crystal; space group; case; observed; theory; remark; calculated minimum vertical band gap [eV]
PbFI; -; 2D sheet, biaxial in-plane strain ε = -0.75%; -; DFT-HSE06; -; 3.715
InTe; P-6m2; -; InTe (tetragonal TlSe-type, I4/mcm): band gap 0.4 eV (77 K, scanning tunnelling spectroscopy); DFT (LDA); doubtful: the gap is so narrow that the bands may be crossed or inverted; 0.032
ZnGeO2; Cm; -; -; rev-vdW-DF2; -; 2.340
Ba2SnTiO6; P4/mmm; +3% biaxial strain in the (001) plane; -; DFT-PBE; -; 2.219
Al3As2Sb; Imm2; shear strain of +3.38% between the [100] and [001] directions; -; B3LYP; -; 2.476
GeC; R3m; -; -; DFT-r2SCAN; -; 3.558
rock salt thallium monoiodide; -; -; TlI (Cmcm): band gap 2.8 eV; r2SCAN+rVV10; -; 2.283
HfGe2Si3N8; Cm; +2.4% uniaxial strain along [001]; -; HSE06@PBE; -; 2.695
rhombohedral Bi2Se3; R-3m; +1.6% biaxial strain in the (0001) plane, other dimensions held; unstrained Bi2Se3 (tetradymite, R-3m): band gap 0.27 eV (298 K); DFT (LDA); doubtful: the gap is so narrow that the bands may be crossed or inverted; 0.041
Mg4H2O5; P-3m1; uniaxial strain ε = +1.5% along [1-100]; -; GW (G₀W₀@PBE); -; 6.834
SnSi2O6; C222; -; -; HSE06@PBE; -; 5.000
anatase-type zirconium(IV) oxide; -; uniaxial strain ε = -1.5% along [001]; unstrained ZrO2 (monoclinic, P21/c): smallest direct gap 5.3 eV (electron energy loss spectroscopy); GW (G₀W₀@PBEsol); -; 5.921
Cu2InGaO4; P2/m; uniaxial strain ε = -1% along [100]; -; revPBE+D3(BJ); -; 0.309
pyrochlore lanthanum dititanate; Fd-3m; -1% (001) biaxial strain; unstrained La2Ti2O7 (monoclinic perovskite, P21): band gap 3.8 eV; DFT-HSE06; -; 4.455
aluminum orthoniobate (AlNbO4); P-4m2; -; -; GW (G₀W₀@PBEsol); -; 3.620
sodium monoxide (Na2O); Pn-3m; -; -; DFT (LDA); -; 0.633